TaRhP in P6̄2m, No. 189 was studied in MACE-MPA-0 (machine-learned potential) (remark: without LO-TO splitting), where its top zone-centre optical mode equals 387 cm-1.

Within r²SCAN+SOC, CuTi₂Sb₂P in Cm, No. 8 is found to have an E_form of -0.37 eV/atom.

ScInN₂ in P3m1, No. 156 (at 12 GPa) was studied in PET-OMat-S (machine-learned potential), where its mean atomic volume equals 13.4 Å³/atom.

Within vdW-DF2, CdSnZn₂Te₄ in I4̄, No. 82 (+1.5% uniaxial strain along [001], other dimensions held) is found to have a calculated electronic band gap of 0.37 eV.

CdHgZn₆Se₈ in P3m1, No. 156 was studied in DFT (LDA), where its calculated electronic band gap equals 0.18 eV.

Mo3Mn in Cmmm was studied in DFT (r2SCAN), where its net spin moment equals 0.66 Bohr magnetons per atom.

BaLa₂Fe in R3m, No. 160 was studied in MACE-MPA-0 (machine-learned potential), where its lowest Γ-point phonon frequency excluding acoustic modes (imaginary reported as negative) equals -32.39 cm-1.

Mo2Ru in Cmme was studied in DFT (r2SCAN), where its calculated electronic band gap equals 0.00 eV.

Within PET-MAD-S 1.6 (machine-learned potential), In₂Ga₃Al₂P₇ in R3m, No. 160 is found to have a lowest Γ-point phonon frequency excluding acoustic modes (imaginary reported as negative) of 39.20 cm-1, an orientation-averaged phonon thermal conductivity at 300 K of 27.12 W/m-K, a lattice thermal conductivity κ⊥ (normal to c) at 300 K of 32.30 W/m-K, a lattice thermal conductivity in the c direction at 300 K of 16.76 W/m-K and a lattice thermal conductivity (κxx + κyy + κzz)/3 at 300 K with one isotope per element of 27.59 W/m-K.

Co7Au in Fm-3m was studied in DFT (PBEsol), where its mean atomic volume equals 11.3 Å³/atom.

Sc₄TiN₄ in I4/m, No. 87 was studied in DFT (PBEsol), where its second-order elastic constant C33 equals 359.5 GPa, its second-order elastic constant C44 equals 119.5 GPa, its Poisson's ratio from the Hill-averaged bulk and shear moduli equals 0.210, its polycrystalline longitudinal elastic wave velocity vl equals 8.977 km s⁻¹, its isotropic aggregate VS equals 5.436 km s⁻¹ and its Debye temperature from elastic constants equals 780.7 K.

Within DFT (LDA), Hf₂ZrAu₃Ag₃Zn₃ in Imm2, No. 44 is found to have a calculated electronic band gap of 0.00 eV.

CrRh₂Sn in I4/mmm, No. 139 was studied in rev-vdW-DF2+SOC, where its net spin moment equals 0.00 Bohr magnetons per atom.

InGa₅Bi₆ in P3m1, No. 156 (-2% biaxial strain in the (0001) plane) was studied in DFT (r2SCAN), where its lattice parameter a equals 4.460 Å, its c-axis lattice parameter equals 22.48 Å, its mass density equals 7.363 g cm⁻³, its avg. NN distance rNN equals 2.746 Å, its distance from bismuth to the closest atom in its first coordination shell equals 2.737 Å and its maximum distance from Bi to its first-shell neighbors equals 2.907 Å.

Within AM05, Fe3PbSi2 in P-6m2 is found to have a density of states within about 0.2 eV of the Fermi energy of 0.972 states/eV per atom, a spin polarization P close to the Fermi level of -25.79 % and a largest single-site spin moment (m_max) of 1.668 μ_B.

Within DFT (PBEsol), Cs₂V₂Br₅Cl in Amm2, No. 38 (remark: not the ground state) is found to have a lowest Γ-point phonon frequency excluding acoustic modes (imaginary reported as negative) of 29.00 cm-1.

AgAsSe in P-3m1 was studied in PET-MAD-S 1.6 (machine-learned potential), where its mean atomic volume equals 26.0 Å³/atom.

Mg2NiO3 in P-3m1 was studied in HSE03, where its mean atomic volume equals 9.2 Å³/atom.

D022 niobium trialuminide (-2.4% biaxial strain in the (110) plane) was studied in optB88-vdW, where its density of states within about 0.2 eV of the Fermi energy equals 0.155 states/eV per atom, its ⟨vF⟩ equals 2.816 10⁵ m/s, its E(ε) − E(0) equals 18.89 meV/atom and its average in-plane stress (σxx + σyy)/2 (tensile > 0) equals -8.224 GPa.

Within DFT (LDA), LiNbPtCd in F4̄3m, No. 216 is found to have an E_form of -0.38 eV/atom.

SrPt₃P in P4mm, No. 99 was studied in PET-MAD-S 1.6 (machine-learned potential), where its second-order elastic constant C44 equals 60.70 GPa, its Poisson's ratio from the Hill-averaged bulk and shear moduli equals 0.322, its polycrystalline longitudinal elastic wave velocity vl equals 4.034 km s⁻¹, its isotropic aggregate VS equals 2.069 km s⁻¹ and its Debye temperature from elastic constants equals 261.7 K. When SrPt3P (tetragonal distorted antiperovskite (antipolar), P4/nmm) is measured, the Debye temperature is 190 K (ceramic, calorimetric, specific heat in 9 T field).

Within DFT (PBEsol), K₂BaSnI₆ in R3, No. 146 (-0.8% uniaxial strain along [11-20]) is found to have a calculated electronic band gap of 2.84 eV.

Within HSE06+D3, SrCaI4 in P2/m (-1% biaxial strain in the (100) plane) is found to have a lattice parameter a of 7.204 Å, a lattice constant b of 4.602 Å, a c-axis lattice parameter of 8.001 Å, a mass density of 3.977 g cm⁻³, an avg. NN distance rNN of 3.169 Å and a distance from iodine to the closest atom in its first coordination shell of 3.147 Å.

Within hybrid DFT (HSE06), HfZrCO in P4/mmm, No. 123 (on the lattice of HfZrCN) is found to have a density of states within about 0.2 eV of the Fermi energy of 0.284 states/eV per atom and a ⟨vF⟩ of 9.391 10⁵ m/s.

TiRuPtAl in P4mm, No. 99 was studied in DFT (PBEsol), where its Debye temperature from elastic constants equals 388.8 K.

Within rev-vdW-DF2, α-tungsten monocarbide (+2.4% uniaxial strain along [0001]) (remark: without LO-TO splitting) is found to have a top zone-centre optical mode of 591 cm-1.

α-titanium in P6₃/mmc, No. 194 (+2.4% biaxial strain in the (10-10) plane) was studied in GFN1-xTB (tight binding) (remark: without LO-TO splitting), where its top zone-centre optical mode equals 287 cm-1.

Within DFT (r2SCAN), FeNi₄ in Immm, No. 71 (+3% biaxial strain in the (100) plane) is found to have a maximum distance from Ni to its first-shell neighbors of 2.602 Å and an out-of-plane strain normal to (100) of -1.661 %.

Within DFT (r2SCAN), SrMgZrPt₂ in I4̄m2, No. 119 is found to have a ρλ figure of merit for c-axis transport of 20.47 10⁻¹⁶ Ω m².

CsNaCdSe₂ in I4̄m2, No. 119 was studied in r²SCAN-L, where its mh* (harmonic average over directions) equals 0.679 m_e.

CaHN in Pnma, No. 62 (on the lattice of SrHN) was studied in revM06, where its calculated min. direct gap equals 4.593 eV.

AuSi in Immm, No. 71 was studied in hybrid DFT (HSE06), where its density of states within about 0.2 eV of the Fermi energy equals 0.199 states/eV per atom and its ⟨vF⟩ equals 7.521 10⁵ m/s.